Task: estimate the PBEsol result for a (10$\bar{1}$0)-oriented hexagonal InNiTh surface in P$\bar{6}$2m (12.5 Å slab).
Answer: work function 3.18 eV

Task: estimate the PBEsol result for a (11$\bar{2}$0)-oriented hexagonal molybdenum monoarsenide surface in P6$_3$/mmc (8.3 Å slab).
Answer: work function 4.81 eV

Q: What does PBEsol give for a (0 1 0)-oriented orthorhombic WSiC$_2$ surface in Pmn2$_1$ (19.9 Å slab)?
A: The work function is 4.50 eV.

Q: What does PBEsol give for a (1 0 0)-oriented orthorhombic NiPtSi$_2$ surface in Pmn2$_1$ (5.2 Å slab)?
A: The work function is 4.77 eV.

Task: estimate the PBE result for a (0 0 1)-oriented rocksalt hafnium(III) nitride surface in Fm$\bar{3}$m (13.5 Å slab).
Answer: work function 2.29 eV
In experiments on HfN (Fm-3m), the work function is 3.7 eV.

Q: What does PBEsol give for a sheet of Ge2PbC3 (under +1.2% of biaxial strain in its plane) (remark: doubtful)?
A: The work function is 4.27 eV.

Task: estimate the PBEsol result for a (0 0 1)-oriented C49 titanium disilicide surface (3.6 Å slab).
Answer: work function 4.36 eV
Experimentally, TiSi2 (Fddd) has a work function of 4.1 eV.

Q: What does PBE+D3(BJ) give for a 2D sheet of monoclinic W$_2$NbS$_6$ in Cm (2-layer)?
A: The work function is 5.78 eV.

Task: estimate the LDA result for a (11$\bar{2}$0)-oriented rhombohedral sodium ferrite surface in R$\bar{3}$m (8.6 Å slab).
Answer: work function 3.43 eV

Task: estimate the PBE result for a (11$\bar{2}$0)-oriented trigonal AlCuNi surface in P3m1 (6.6 Å slab).
Answer: work function 4.18 eV

Q: What does PBE give for the (001) surface of Fe2Co3 in I4/mmm (21.3 Å film)?
A: The work function is 4.08 eV.

Task: estimate the PBEsol result for a (110)-oriented film of ZnCdPt$_2$ (~8 Å thick).
Answer: work function 4.66 eV

Task: estimate the PBEsol result for a (1 1 0) slab of white tin (elemental tin) (4.1 Å slab).
Answer: work function 4.52 eV
Measurements on Sn (I41/amd) find a work function of 4.42 eV.

Task: estimate the PBE result for a (0 0 1)-oriented cubic elemental rhodium surface in Fm$\bar{3}$m (20.9 Å slab).
Answer: work function 5.08 eV
In the lab, Rh (Fm-3m) shows a work function of 4.65 eV (mean of literature values, surface cleanliness less certain).

Task: estimate the PBE result for the (110) surface of NbMnN in I41md (7.4 Å film).
Answer: work function 3.45 eV

Q: What does r2SCAN+rVV10 give for a (1 1 1)-oriented bcc elemental chromium surface (6.5 Å slab)?
A: The work function is 4.32 eV.
Experiment gives Cr (bcc, Im-3m) a work function of 4.6 eV.

Task: estimate the PBE result for a (1 0 0)-oriented orthorhombic SnSi$_2$C$_3$ surface in Imm2 (4.9 Å slab).
Answer: work function 4.86 eV

Task: estimate the LDA result for a (1 0 0)-oriented tetragonal Ni$_2$LaP$_2$ surface in I4/mmm (8.0 Å slab).
Answer: work function 4.07 eV

Task: estimate the PBE result for a (1 0 0)-oriented tetragonal Ca$_2$Rb$_4$CsAs$_3$ surface in I4/mmm (8.2 Å slab).
Answer: work function 2.04 eV

Task: estimate the PBEsol result for a (1 1 0)-oriented tetragonal Al$_2$CoMn surface in P4/mmm (7.9 Å slab).
Answer: work function 4.77 eV

Task: estimate the LDA result for a (0 0 1)-oriented tetragonal Mo$_2$W surface in I4/mmm (18.8 Å slab).
Answer: work function 4.22 eV

Q: What does PBEsol give for a (1 0 0)-oriented tetragonal TlNiFeS$_2$ surface in I$\bar{4}$m2 (5.5 Å slab) (remark: not the ground state)?
A: The work function is 4.39 eV.

Task: estimate the RPBE result for a (0 0 1)-oriented B20 manganese silicide surface (4.5 Å slab).
Answer: work function 4.12 eV

Task: estimate the PBE result for a sheet of WSe2 (remark: doubtful).
Answer: work function 4.87 eV